monoclinic HfTiS2Se2 (space group No. 10), freestanding sheet, 1 layer by r2SCAN+D3(BJ) → ionization potential 5.8 eV
monoclinic ZnSnO3 (space group No. 12) by PBEsol (remark: without LO-TO splitting) → highest Γ-point phonon frequency 680 cm-1
orthorhombic HfTiO4 (space group No. 26), neutral Vac_{O} center (next to 2 Ti), 24-atom cell, from the pure elements by r2SCAN → defect formation enthalpy ΔH_f 6.2 eV
tetragonal MoAs2 (space group No. 139), neutral H_{i} center, 27-atom cell by PBE+D3(BJ) → largest displacement of a host atom 0.063 angstrom
monoclinic Sn5ZnO6 (space group No. 6), freestanding sheet, 2 layers by r2SCAN+D3(BJ) → reciprocal of the direction-averaged inverse hole effective mass 1.333 m₀
tetragonal Ti3C2F (space group No. 115) by r2SCAN → near-Fermi-level density of states (DOS, window half-width ≈ 0.4 eV) 0.658 states/eV per atom, G_Hill 70.31 GPa, polycrystalline Young's modulus (Hill) 184.9 GPa, C11 382.6 GPa, C12 76.94 GPa, C13 71.83 GPa
hexagonal CrMo3C2N2 (11-20) surface (space group No. 187), 4.2 Å film by PBEsol (remark: doubtful) → ⟨d_NN⟩ 1.994 angstrom, slab thickness between the outermost nuclei 2.730 angstrom, minimum nearest-neighbour distance 1.863 angstrom
monoclinic SnSiO4 (space group No. 4) by BLYP (remark: doubtful: it relaxed to a cell whose proportions differ from the given one's by over 8%) → heat of formation -1.9 eV/atom
monoclinic As2Se3 (space group No. 12), freestanding sheet, 1 layer by PBE+D3(BJ) → ⟨d_NN⟩ 2.525 angstrom, out-of-plane distance between the outermost atoms 5.725 angstrom, lattice parameter along the a axis 3.735 angstrom, b lattice parameter 9.438 angstrom
triclinic Hf4TiS10 (space group No. 2), neutral H_{i} center, 30-atom cell, from the pure elements by MACE-MPA-0 (machine-learned potential) (remark: doubtful: it includes the strain energy of another functional's geometry) → defect formation enthalpy ΔH_f 0.1 eV
rhombohedral Pb2SeTe (space group No. 166) by LDA → calculated smallest direct gap 0.588 eV [experimental value: PbSe0.5Te0.5 (alloy, Fm-3m): band gap = 0.3 eV (300 K, optical gap)]
monoclinic ScIn2Cu3O6 (space group No. 12) by PBEsol → heat of formation -1.6 eV/atom
tetragonal CoZrP2 (space group No. 129) by PBE → near-Fermi-level density of states (DOS, window half-width ≈ 0.4 eV) 0.617 states/eV per atom
tetragonal CuZr2 (110) surface, 4.5 Å film by MS2 (remark: doubtful: it includes the strain energy of another functional's geometry) → surface formation energy 1.9 J m⁻²
rhombohedral InGaZnO4 (space group No. 160), neutral Ga_{Zn} center, 28-atom cell, from the pure elements by LDA → defect formation enthalpy ΔH_f -0.2 eV
cuprite (Cu2O), neutral O_{i} center, 24-atom cell by PBEsol (remark: doubtful: the moment doesn't fit the electron count, so bands are partly filled on this k-mesh) → net spin magnetization integrated over the cell 1.63 μ_B, max. atomic spin moment m_s 0.319 μ_B
tetragonal Ti2GaAl (110) surface (space group No. 123), 4.0 Å film by PBE → surface formation energy 1.6 J m⁻²
rhombohedral NaTiO2 (space group No. 160), Zr_{Ti} center, 1 in 7 by r2SCAN+rVV10 → ΔE_sub -0.1 eV
monoclinic MoCrSiGe (space group No. 4) by MACE-MPA-0 (machine-learned potential) → heat of formation -0.2 eV/atom
wurtzite SiGe (space group P63mc), neutral Si-on-Ge antisite, 36-atom cell by HSE06@PBE → calculated width of the largest electronic gap close to E_F 0.956 eV, calculated highest occupied to lowest unoccupied eigenvalue gap 0.956 eV [experimental value: Si0.5Ge0.5 (alloy, amorphous): optical gap = 1.43 eV (film, hydrogenated a-Si,Ge:H, about 50 at.% Ge, magnetron sputtered, Tauc plot)]
orthorhombic LiAg3O2 (space group No. 72), neutral Vac_{O} center, 24-atom cell, from the pure elements by MACE-MPA-0 (machine-learned potential) → defect formation enthalpy ΔH_f 2.0 eV
tetragonal Sr2TiNbO6 (space group No. 123), As_{O} center (next to 2 Ti), 16.7% As by PBE → near-Fermi-level density of states (DOS, window half-width ≈ 0.4 eV) 0.080 states/eV per atom
hexagonal NbWS4 (space group No. 187), Bi_{Nb} center, 1 in 4 by r2SCAN+rVV10 → near-Fermi-level density of states (DOS, window half-width ≈ 0.4 eV) 0.192 states/eV per atom
tetragonal TaNbTe8 (space group No. 89) by PBEsol → heat of formation -0.3 eV/atom
A-type La2O3 (001) surface, 12.1 Å film by HSE06 → calculated VBM–CBM gap 5.3 eV [experimental value: bulk La2O3 (P-3m1): band gap = 6.0 eV (indirect, approximate)]
trigonal InGaN2 (11-20) surface (space group No. 156), 8.5 Å film by PBE → calculated VBM–CBM gap 0.7 eV [experimental value: In0.5Ga0.5N (alloy, wurtzite, P63mc): band gap = 1.75 eV (film, 295 K, optical absorption)]
Sn3S2Se4, freestanding sheet by PBE+D3 (remark: doubtful) → ionization potential 6.2 eV
LaNi2As2 (space group P4/nmm), (100) surface, 4.2 Å film by PBE → near-Fermi-level density of states (DOS, window half-width ≈ 0.2 eV) 0.592 states/eV per atom
In2AlP3 (space group Imm2), (010) surface, 12.2 Å film by PBEsol → surface formation energy 0.7 J m⁻²
orthorhombic Pd5PtGe3 (010) surface (space group No. 38), 17.3 Å film by PBEsol → ⟨d_NN⟩ 2.490 angstrom, slab thickness between the outermost nuclei 15.62 angstrom, minimum nearest-neighbour distance 2.406 angstrom
tetragonal MnFeNi2 (space group No. 99) by MEAM (force field) → bulk modulus B 166 GPa
monoclinic SnPtS2Se2 (space group No. 12) by r2SCAN+rVV10 (remark: doubtful) → electron band mass 0.43 m₀